First-principles data

| crystal | space group | case | theory | remark | result | measured |
|---|---|---|---|---|---|---|
| Cu₂ZnSiTeS₃ | Cm | - | r²SCAN+rVV10 | - | shear modulus G 34 GPa; elastic modulus 90 GPa | - |
| double perovskite calcium magnesium tungstate | - | - | HSE06 | - | computed bandgap 4.9 eV | - |
| strontium calcium oxide SrCa₂O₃ | P3̄m1 | temperature: 300, mass of: Sr, mass: 40.1 | Boltzmann equation in the hybrid HSE06, with Sr's mass set to 40.1 | - | wave-like tunneling fraction of κL at room temperature from the HSE06 Boltzmann transport equation with one element's atomic mass altered 2.80 %; 4ph share of the total scattering rate of heat-carrying phonons at room temperature (HSE06 phonon BTE, mass substitution on one element) 10.9 %; Λ50% of κL accumulation (300 K, BTE, HSE06, one element's mass changed) 21.2 nm; κ_lat(300 K) along the a axis from the BTE with HSE06 force constants and mass substitution on one element 13.33 W m⁻¹ K⁻¹; lattice thermal conductivity along the b axis at room temperature from the Boltzmann transport equation in HSE06 with the atomic mass of one element changed 13.33 W m⁻¹ K⁻¹; κ_lat,c (300 K, BTE, HSE06, mass substitution on one element) 15.17 W m⁻¹ K⁻¹ | - |
| intermetallic Pt₂AuPb₄ | R3̄m | - | r²SCAN | - | magnetic moment 0.0 μB per atom | - |
| Ge4SeS3 | P-1 | (-112) surface | r²SCAN+rVV10 | - | surface energy γ 0.3 J/m² | - |
| intermetallic Y₂Pd₇Al₁₂ | P6̄ | - | a calculation of the electrons' pair interaction (RPA screening on LDA's bands, with Morel-Anderson retardation) | - | renormalised Coulomb pseudopotential (phonon energy 25 meV) 0.07 | - |
| SrLaMgTaO6 | P21 | carriers: electrons | HSE06 | - | minimum vertical separation between the two lowest conduction bands near the CBM (HSE06, up to 5 eV) 0.07 eV | - |
| barium zinc oxide Ba₃ZnO₄ | R3̄c | - | G₀W₀@r²SCAN (with r²SCAN's spin-orbit coupling added) | - | computed G0W0+SOC direct–fundamental gap difference 0.04 eV | - |
| CrSbO4 | I41md | - | r²SCAN | - | ΔHf -2.0 eV per atom | - |
| YCo2Ga3 | Cmcm | - | r²SCAN | - | current spin polarization (I_maj − I_min)/(I_maj + I_min) 0.00 %; ωp,min over all directions 2.63 eV; largest principal value of the plasma frequency tensor 2.83 eV; resistivity–MFP product 20.3 10⁻¹⁶ Ω m²; ρλ figure of merit along the optimum axis 17.6 10⁻¹⁶ Ω m²; ρλ along the worst axis 24.4 10⁻¹⁶ Ω m² | - |
| CuGeAsTe | Pmn2₁ | temperature: 300 | Boltzmann equation in the hybrid HSE06 | without scattering by electrons; metallic, and in good metals electrons carry most of the heat; the lattice part leaves out scattering by electrons, so may be too high | HSE06 lattice thermal conductivity κ_lat at room temperature, averaged over x, y and z 8.73 W m⁻¹ K⁻¹; lowest directional lattice thermal conductivity at room temperature from the Boltzmann transport equation with HSE06 7.67 W m⁻¹ K⁻¹; anisotropy factor κ_lat(max)/κ_lat(min) at room temperature from the BTE with the HSE06 hybrid functional 1.39 | - |
| AlB2-type chromium diboride | - | - | r²SCAN | - | maximum on-site magnetic moment 1.91 μB; magnetic polarization J 0.00 T; magnitude of the spin polarization at the Fermi level 0.00 %; energy change from FM to the most stable non-FM ordering -28 meV per magnetic atom | ordered moment = 0.5 μB (hexagonal C32 (AlB2-type), single crystal, for Cr, neutron scattering) |
| Zr3ON | C2/m | - | r²SCAN | - | B0 187 GPa | - |
| gallium tantalum oxide GaTa₃O₉ | Pmc2₁ | - | TASK | - | computed offset of the lowest direct gap above the band gap from the TASK meta-GGA 0.04 eV | - |
| InP (indium(III) phosphide) | - | - | r²SCAN+rVV10 | - | V/N 25 Å³/atom | volume = 25.03 Å³/atom (diffraction) |
| Y₅BS₄ | C2/m | - | r²SCAN | - | V/N 21 Å³/atom | - |